First-principles data

At the GAM level, a neutral Sn vacancy (V(Sn)) (site 1 of 3) in CdSnO2 (space group P1, No. 1) (24-atom supercell) shows a calculated largest eigenvalue gap in the neighborhood of the Fermi level of 1.231 eV and a calculated energy gap between occupied and unoccupied states of 0.000 eV.
According to r²SCAN, a neutral K vacancy (V(K)) in KCrSeTe (space group R3m, No. 160) (28-atom supercell) (remark: doubtful: the moment doesn't fit the electron count, so bands are partly filled on this k-mesh) has a calculated largest eigenvalue gap in the neighborhood of the Fermi level of 0.781 eV and a calculated energy gap between occupied and unoccupied states of 0.000 eV.
At the DD-r2SCANH level, a neutral As self-interstitial (As(i)) in Al5As3Se3 (space group Pm, No. 6) (33-atom supercell) (remark: doubtful) shows a calculated largest eigenvalue gap in the neighborhood of the Fermi level of 1.033 eV.
At the HSE06 level, a neutral Cd self-interstitial (Cd(i)) in Cd5Hg2ZnS8 (space group P1, No. 1) (32-atom supercell) shows a calculated largest eigenvalue gap in the neighborhood of the Fermi level of 1.025 eV and a calculated energy gap between occupied and unoccupied states of 1.025 eV.
At the HSE06 level, a N-on-O substitution (N(O)) (next to 2 Ge) in melilite-type Ba2CuGe2O7 (substitution level 1/28) (remark: doubtful) shows a calculated largest eigenvalue gap in the neighborhood of the Fermi level of 1.796 eV.
At the HSE06 level, Cs4Au2AsBi (space group Amm2, No. 38) shows a calculated largest eigenvalue gap in the neighborhood of the Fermi level of 1.524 eV and a calculated energy gap between occupied and unoccupied states of 1.524 eV.
According to HSE06, a Sn-on-Ge substitution (Sn(Ge)) in Sr3GeO (space group Pnma, No. 62) (substitution level 1/8) has a calculated largest eigenvalue gap in the neighborhood of the Fermi level of 0.628 eV and a calculated energy gap between occupied and unoccupied states of 0.628 eV.
At the HSE06 level, CuAlSeTe (space group Cc, No. 9) shows a calculated largest eigenvalue gap in the neighborhood of the Fermi level of 2.168 eV and a calculated energy gap between occupied and unoccupied states of 2.168 eV.
At the r²SCAN level, an As-on-O substitution (As(O)) in zircon-type ZrSiO4 (substitution level 1/32) (remark: doubtful) shows a calculated largest eigenvalue gap in the neighborhood of the Fermi level of 1.570 eV. In the lab, undoped ZrSiO4 (I41/amd) shows a band gap of 7.1 eV (estimate from synchrotron-excited luminescence spectra).
At the r²SCAN level, neutral Se on the S site (Se(S)) (site 1 of 5) in Zn7S5SeTe (space group R3m, No. 160) (42-atom supercell) shows a calculated largest eigenvalue gap in the neighborhood of the Fermi level of 0.762 eV and a calculated energy gap between occupied and unoccupied states of 0.762 eV.
At the HSE06 level, a neutral H interstitial in ZnO (space group P3m1) (30-atom cell) shows a calculated largest eigenvalue gap in the neighborhood of the Fermi level of 1.960 eV and a calculated energy gap between occupied and unoccupied states of 0.000 eV. As measured, undoped ZnO (hexagonal) has a band gap of 3.3 eV (4 K, direct).
At the HSE06 level, Mg6Cd9Bi2Se13 (space group Cm, No. 8) (middle pair) shows a calculated largest eigenvalue gap in the neighborhood of the Fermi level of 1.278 eV and a calculated energy gap between occupied and unoccupied states of 1.278 eV.
At the HSE06 level, Na substituting for Mg in Mg2GaSbN4 (space group Pmn21) (1 in 8) shows a calculated largest eigenvalue gap in the neighborhood of the Fermi level of 1.558 eV, a calculated energy gap between occupied and unoccupied states of 0.514 eV, a total spin moment ms of the cell of 1 μ_B and a largest atomic spin magnetic moment of 0.420 μ_B.
At the mBEEF level, RbAg3CdC6N6 (space group P312, No. 149) shows a calculated largest eigenvalue gap in the neighborhood of the Fermi level of 2.898 eV and a calculated energy gap between occupied and unoccupied states of 2.898 eV.
According to SCAN, Te substituting for Br in RbMgSbBr6 (space group P312) (16.7% Te) (remark: doubtful: the moment doesn't fit the electron count, so bands are partly filled on this k-mesh) has a calculated largest eigenvalue gap in the neighborhood of the Fermi level of 0.730 eV and a calculated energy gap between occupied and unoccupied states of 0.000 eV.
At the HSE06 level, a Sr-on-La substitution (Sr(La)) in monoclinic lanthanum tantalate (substitution level 1/4) shows a calculated largest eigenvalue gap in the neighborhood of the Fermi level of 3.137 eV, a calculated energy gap between occupied and unoccupied states of 1.833 eV, a total spin moment ms of the cell of 1 μ_B and a largest atomic spin magnetic moment of 0.497 μ_B.
At the DSH level, a Fe-on-Zn substitution (Fe(Zn)) (site 1 of 2) in MgCd3Zn2O6 (space group Pm, No. 6) (substitution level 1/4) (remark: doubtful: the moment doesn't fit the electron count, so bands are partly filled on this k-mesh) shows a calculated largest eigenvalue gap in the neighborhood of the Fermi level of 1.446 eV, a calculated energy gap between occupied and unoccupied states of 0.000 eV, a total spin moment ms of the cell of 5 μ_B and a largest atomic spin magnetic moment of 4.345 μ_B.
At the HSE06 level, neutral Pd on the Ba site (Pd(Ba)) in BaTb2PdO5 (space group P4/mbm, No. 127) (36-atom supercell) shows a calculated largest eigenvalue gap in the neighborhood of the Fermi level of 1.746 eV, a calculated energy gap between occupied and unoccupied states of 0.000 eV, a total spin moment ms of the cell of 50 μ_B and a largest atomic spin magnetic moment of 5.990 μ_B.
According to PBEsol, MgCdSe2 (space group P-4m2, No. 115) has a calculated largest eigenvalue gap in the neighborhood of the Fermi level of 1.421 eV and a calculated energy gap between occupied and unoccupied states of 1.421 eV.
At the B3PW91 level, a Cs-on-K substitution (Cs(K)) (12-fold site) in K3CrO8 (space group I-42m, No. 121) (substitution level 1/6) shows a calculated largest eigenvalue gap in the neighborhood of the Fermi level of 4.117 eV, a calculated energy gap between occupied and unoccupied states of 4.117 eV, a total spin moment ms of the cell of 2 μ_B and a largest atomic spin magnetic moment of 1.315 μ_B.
According to PBEsol0, a Te-on-S substitution (Te(S)) (site 2 of 4) in Zr2TiSnS8 (space group P2/m, No. 10) (substitution level 1/16) has a calculated largest eigenvalue gap in the neighborhood of the Fermi level of 0.713 eV and a calculated energy gap between occupied and unoccupied states of 0.713 eV.
According to r²SCAN, a Ga-on-Pb substitution (Ga(Pb)) in Pb2Ti3O8 (space group P-1, No. 2) (substitution level 1/4) has a calculated largest eigenvalue gap in the neighborhood of the Fermi level of 2.087 eV and a calculated energy gap between occupied and unoccupied states of 0.227 eV.
According to HISS, MoOCl3 (space group C2) (remark: doubtful) has a calculated largest eigenvalue gap in the neighborhood of the Fermi level of 2.452 eV.
At the WC level, davemaoite (calcium metasilicate) (space group Pm-3m, No. 221) shows a calculated largest eigenvalue gap in the neighborhood of the Fermi level of 3.945 eV and a calculated energy gap between occupied and unoccupied states of 3.945 eV.